nickel metaborate (NiB2O4) (space group I-42d, No. 122); HSE; computed band gap: 3.09 eV
KW2O9As (space group P212121, No. 19); HSE; computed band gap: 3.47 eV
NaAs (space group P212121); HSE; computed band gap: 1.14 eV
In2Ba2Si3O10S (space group Pca21, No. 29); r²SCAN; computed band gap: 3.65 eV [lab value: In2Ba2Si3O10S (orthorhombic): band gap = 4.64 eV]
beta-lithium nitride (space group P63/mmc, No. 194); HSE; computed band gap: 2.28 eV [lab value: Li3N (hexagonal alpha-Li3N, P6/mmm): band gap = 2.18 eV (single crystal, optical measurement)]
C22H16F6N4O8S2U (space group P-1, No. 2); r²SCAN+rVV10; computed band gap: 2.03 eV
VCaOSe2 (space group C2/m, No. 12); HSE; computed band gap: 0.00 eV
Pt2ZrAl (space group Pnma); r²SCAN; computed band gap: 0.00 eV